Simulation summary

Ca₄Ba₂Si₃GeO₁₄ in Pm was studied in GGA-PBEsol (remark: doubtful), where its hole effective mass m_h* harmonically averaged over directions equals 4.157 m_0.
Within r²SCAN, ordered NbSe₀.₅S₀.₅ in Cm (+1% biaxial strain in the (001) plane) is found to have an electronic density of states near the Fermi level (within about 0.4 eV) of 0.625 states/eV per atom, a strain energy E_s of 3.109 meV atom⁻¹ and a mean in-plane stress (negative in compression) of 3.186 GPa.
Within PET-OMat-S (machine-learned potential), La4Au3Cu in Pmm2 is found to have a B_0 of 58 GPa.
pyrite platinum diphosphide was studied in HSE, where its computed energy gap equals 1.68 eV.
Within evGW0@r2SCAN, Cd₄Hg₂S₃Se₃ in P3m1 is found to have a computed E_g (direct) of 0.837 eV.
Within LDA, AlNaSiO₄ in C2 is found to have an electron effective mass m* of 0.49 m_0.
Ga₄Mn₂Sc in I4/mmm was studied in HSE (remark: doubtful), where its G_H equals 43.50 GPa, its E_VRH equals 108.0 GPa, its elastic modulus C11 equals 144.6 GPa, its elastic modulus C12 equals 66.96 GPa, its elastic modulus C13 equals 26.41 GPa and its elastic modulus C33 equals 113.2 GPa.
Within PBE0, Mg2Mn2S3Te in Cm (spins up-up-down) is found to have a largest on-site spin moment of 4.472 Bohr magnetons and an energy difference ΔE with respect to the FM-initialised solution of -78.88 meV per Mn atom.
Measurements on unstrained Se (trigonal, P3121) find a hole mass of 1.4 m_e (density-of-states). trigonal selenium (+4.5% shear strain between [11-20] and [0001]) was studied in GGA-PBEsol, where its hole effective mass m_h* harmonically averaged over directions equals 0.445 m_0.
Within SevenNet-l3i5 (machine-learned potential), CdMg₂GeSe₄ in Cm (remark: doubtful: it includes the strain energy of another functional's geometry) is found to have a heat of formation of -0.76 eV per atom.
Ti₃Se₄ in C2/m (+0.75% uniaxial strain along [001]) was studied in PBEsol+DMFT, where its maximum PM-phase persistent d-shell moment equals 0.470 Bohr magnetons, its largest instantaneous d-shell magnetic moment equals 1.598 Bohr magnetons and its m*/m_band equals 1.371.
In experiments on V2O3 (R-3c) at ambient pressure, the ordered moment is 1.2 μB (for V). corundum-type V2O3 in R-3c (at 9 GPa) was studied in GGA-PBEsol, where its electronic density of states near the Fermi level (within about 0.2 eV) equals 0.332 states/eV per atom, its spin polarisation in the vicinity of the Fermi level equals 11.90 % and its largest on-site spin moment equals 0.991 Bohr magnetons.
Sn3GeO8 in Pmmm (-1% biaxial strain in the (010) plane) was studied in PET-OMat-S+D3(BJ) (machine-learned potential), where its mean atomic volume equals 11.6 Å³/atom.
Within WC, Zr₃TiC₂Sn₂ in P3m1 is found to have an electronic density of states near the Fermi level (within about 0.2 eV) of 0.424 states/eV per atom.
Within HISS, silver gallium sulfide in P3m1 (+3% uniaxial strain along [11-20]) (remark: doubtful: the cells may differ in a second way, such as a distortion that only some of them made, so their differences needn't come from the stated change) is found to have an electron effective mass m* of 0.43 m_0.
Measurements on TiNi (austenite, Pm-3m) at ambient pressure find a band gap of 0 eV (metallic, no gap). B2 TiNi in Pm3̄m (at 16 GPa) was studied in PBEsol+DMFT, where its computed energy gap equals 0.00 eV.
Within HSE, Ga₂Lu in P6/mmm is found to have a Debye temperature derived from elastic moduli of 307.1 K.
Within HSE, SnSi7C3Ge5 in R3m (remark: doubtful: it includes the strain energy of another functional's geometry) is found to have a heat of formation of 0.37 eV per atom.
Within GGA-PBEsol, In₆AgPdNi₄ in P2/m is found to have an electronic density of states near the Fermi level (within about 0.4 eV) of 0.482 states/eV per atom.
SnCoLa₅ in P4/mmm (-1.2% biaxial strain in the (001) plane) was studied in MACE-MPA-0 (machine-learned potential), where its strain energy E_s equals 1.870 meV atom⁻¹ and its mean in-plane stress (negative in compression) equals -0.872 GPa.
Cu₂PtSc₂ in I4/mmm (-2.4% uniaxial strain along [110], other dimensions held) was studied in r2SCAN+SOC, where its electronic density of states near the Fermi level (within about 0.2 eV) equals 0.352 states/eV per atom.
C₂₈H₁₈N₂O₂ in P2₁/c (at 4.5 GPa) was studied in rVV10, where its lowest zone-center optical phonon frequency (negative if imaginary) equals 25.86 cm-1.
Within rev-vdW-DF2, PF3 in P63 (at 2 GPa) (remark: doubtful) is found to have an electron effective mass m* of 1.89 m_0.
Experimentally, unstrained CaZrO3 (Pnma) has a volume of 12.87 Å³/atom (diffraction). orthorhombic calcium zirconate in Pnma (+2.4% biaxial strain in the (010) plane) was studied in GGA-PBEsol, where its mean atomic volume equals 13.2 Å³/atom.
Be₃PbS₃Se in Pmm2 was studied in r²SCAN, where its mean atomic volume equals 19.0 Å³/atom.
In the lab, Mg2SiO4 (forsterite, Pnma) shows a formation enthalpy of -2172 kJ/mol (298 K, high-temperature solution calorimetry). Within SevenNet-l3i5 (machine-learned potential), magnesium orthosilicate in I4̄2d is found to have a heat of formation of -2.77 eV per atom.
Within OFR2, Pb₃C in Cmme is found to have an electronic density of states near the Fermi level (within about 0.2 eV) of 0.430 states/eV per atom.
Within PBEsol+SOC, ZnIr₂Cr in P4/mmm is found to have an electronic density of states near the Fermi level (within about 0.2 eV) of 0.709 states/eV per atom.
Within r2SCAN+D3(BJ), NbW3Se8 in Imm2 is found to have a computed energy gap of 0.00 eV.
Within rVV10, TiV3Te8 in R-3m (spins parallel) is found to have a lattice constant a of 7.439 angstrom, a lattice constant c of 20.63 angstrom, a density ρ of 6.153 g/cm^3 and a mean nearest-neighbour distance of 2.754 angstrom.
In experiments on unstrained Bi2Te2S (R-3m), the band gap is 0.22 eV (polycrystal, from the Seebeck coefficient against temperature). tetradymite Bi₂Te₂S (+6.75% shear strain between [1-100] and [0001]) was studied in HSE06+D3, where its computed energy gap equals 0.68 eV.
Within GGA-PBEsol, Al₃Cu₂Lu in P6/mmm is found to have an electronic density of states near the Fermi level (within about 0.2 eV) of 0.270 states/eV per atom, a G_H of 77.48 GPa, an E_VRH of 188.2 GPa, an elastic modulus C11 of 199.8 GPa, an elastic modulus C12 of 52.22 GPa and an elastic modulus C13 of 64.56 GPa.